Computed values

## La$_2$NiIrO$_6$ (#14)
r2SCAN+U results
volume: 12 Å³ per atom

## Ag2HgSiSeS3 (Cm)
HSE06 hybrid DFT results
volume: 23 Å³ per atom

## RbBaSnNbO$_6$ (#216)
r2SCAN meta-GGA results
volume: 14 Å³ per atom

## Ge$_{11}$Se$_{20}$F$_4$ (#81)
r2SCAN+rVV10 results
volume: 25 Å³ per atom

## SnAs$_3$ (#166)
r2SCAN meta-GGA results
volume: 24 Å³ per atom

## MnIn$_4$As$_5$ (#82)
r2SCAN meta-GGA results
volume: 27 Å³ per atom

## Sr2ZnIrO6 (I4/m, No. 87)
r2SCAN+rVV10 results
volume: 12 Å³ per atom

## Ta$_3$Co$_2$OsN (#227), no spin
r2SCAN meta-GGA results
volume: 13 Å³ per atom

## LiBa$_2$IrO$_6$ (#225)
r2SCAN meta-GGA results
volume: 13 Å³ per atom

## Zr$_2$AlSi$_2$ (#71)
r2SCAN meta-GGA results
volume: 17 Å³ per atom

## InV2Cl6 (P2/m)
r2SCAN+rVV10 results
volume: 26 Å³ per atom

## Sc$_2$Mo$_2$AlC$_2$Cl (#194)
DFT (PBEsol) results
volume: 14 Å³ per atom

## ordered MgSn$_{0.5}$Ge$_{0.5}$N$_2$ (#7)
HSE06 hybrid DFT results
volume: 13 Å³ per atom

## RbAgZrTeS$_2$ (#11)
r2SCAN meta-GGA results
volume: 27 Å³ per atom

## Sc$_2$GeSe$_4$ (#166)
r2SCAN+rVV10 results
volume: 24 Å³ per atom

## Sc$_3$O$_4$F (#36)
r2SCAN meta-GGA results
volume: 13 Å³ per atom

## Nb$_3$Cu$_2$Pb$_2$ (#139)
r2SCAN meta-GGA results
volume: 20 Å³ per atom

## YBi$_3$O$_6$ (#206)
r2SCAN meta-GGA results
volume: 17 Å³ per atom

## Sc$_{10}$C$_5$Sb$_4$HF (#156)
r2SCAN meta-GGA results
volume: 16 Å³ per atom

## MnCo$_5$Pt$_4$ (#12)
r2SCAN meta-GGA results
volume: 13 Å³ per atom

## CrSeS (Imma)
r2SCAN meta-GGA results
volume: 20 Å³ per atom

## CePrF6 (P321)
r2SCAN meta-GGA results
volume: 13 Å³ per atom

## Gd$_{17}$BiO$_{27}$ (#143)
r2SCAN meta-GGA results
volume: 15 Å³ per atom

## KBi(BO3)2 (R-3)
HSE06+D3 results
volume: 13 Å³ per atom

## spinel Lu$_2$CdSe$_4$
r2SCAN+rVV10 results
volume: 27 Å³ per atom

## Na$_2$Si$_2$O$_5$ (#82)
r2SCAN meta-GGA results
volume: 16 Å³ per atom
observed: Na2Si2O5 (P21/c): volume 13.64 Å³/atom (diffraction)

## Sb$_{15}$IF$_{48}$ (#8)
optB86b-vdW results
volume: 16 Å³ per atom

## ordered Mg$_{0.5}$Zn$_{0.5}$O (#74)
HSE06 hybrid DFT results
volume: 10 Å³ per atom

## CdZnPBr (#33)
r2SCAN meta-GGA results
volume: 27 Å³ per atom

## ScMn$_6$Sn$_6$ (#191)
r2SCAN meta-GGA results
volume: 19 Å³ per atom

## PbSnP$_4$N$_8$ (#7)
r2SCAN+rVV10 results
volume: 13 Å³ per atom

## CsB4H (I4/mmm)
r2SCAN+rVV10 results
volume: 13 Å³ per atom